Computed values

Formula  Space group  System  expt.  Functional  Remark  Result
MgCrCl6  R-3  -  -  PBEsol  -  elastic stiffness c13 22.54 GPa; elastic stiffness c33 71.12 GPa; elastic stiffness c44 25.02 GPa; max. atomic spin moment ms 2.107 μ_B; νH 0.232; polycrystalline P-wave velocity 4.633 km s⁻¹
WHf2S5Te  P3m1  -  -  r2SCAN+D3(BJ)  -  mean atomic volume 21 Å3/atom
Sc3Ru2Ga  P4/mmm  -  -  r2SCAN+D3(BJ)  -  formation enthalpy -0.7 eV atom⁻¹
InGa2P2Sb  Cm  -  -  HSE06  -  mean atomic volume 25 Å3/atom
MgHg2O3  P3m1  -  -  r2SCAN0  -  computed energy gap 1.0 eV
MoRu5  P-62m  -  -  r²SCAN  -  e-ph resistivity at 300 K (I ∥ ab) 14.75 μΩ cm; phonon-limited resistivity along the c axis at 300 K 16.03 μΩ cm; electron-phonon coupling constant λ 0.452; electron mean free path λ (300 K) 5.881 nm
Y4PSb3  Cmmm  -  -  r²SCAN  -  mean atomic volume 28 Å3/atom
FeCo2Sb  I4/mmm  (001)-plane biaxial strain: -1.5%  -  PBEsol  -  unit-cell parameter a 3.834 Å; unit-cell edge length c 6.808 Å; density 9.807 g/cm3; average nearest-neighbor distance 2.563 Å; minimum first-shell coordination distance d_min of Fe 2.563 Å; maximum first-shell Fe–neighbour separation r_max 2.711 Å
ScZrTaO6  P42nm  +2.4% (001) biaxial strain, out-of-plane dimension fixed  -  PBEsol  -  computed energy gap 3.2 eV
MgSnO3  Pnma  -  MgSnO3 (phase not stated): optical gap = 3.38 eV (film, direct allowed, spray-deposited from 1:1 Mg:Sn solution, annealed at 500 C, Tauc plot)  r²SCAN  -  computed energy gap 3.0 eV
HfIn2N2  Pm  -  -  r2SCAN+D3(BJ)  doubtful: the cell and its end members may not have kept one structure  ΔE_mix vs. R-3m In3N2 and R-3m Hf3N2 -76.85 meV/atom
SnHgS2  R3m  -  -  r²SCAN  -  transverse sound velocity vt of the polycrystalline aggregate 1.427 km s⁻¹; elastic Debye temperature θD 159.7 K
Li4ZnN2  R-3m  -  -  PET-OMat-S (machine-learned potential)  -  bulk modulus B0 67 GPa
zinc-blende BeSe  F-43m  +2.4% biaxial strain in the (111) plane, other dimensions held  BeSe (F-43m): highest zone-centre phonon = 501 cm⁻¹ (film, Raman scattering)  GFN1-xTB (tight binding)  without LO-TO splitting  highest-frequency Γ mode without LO–TO splitting 534 cm-1
Sn2C  Fm-3m  -  -  TASK  -  D(E) averaged from about 0.2 eV below to about 0.2 eV above EF 0.244 states/eV per atom; average electron speed at the Fermi level 8.528 10⁵ m/s
FeNiP  P-62m  +1.8% [11-20]/[0001] shear strain  -  r2SCAN+rVV10  -  magnetic moment per atom 0.7 Bohr magnetons per atom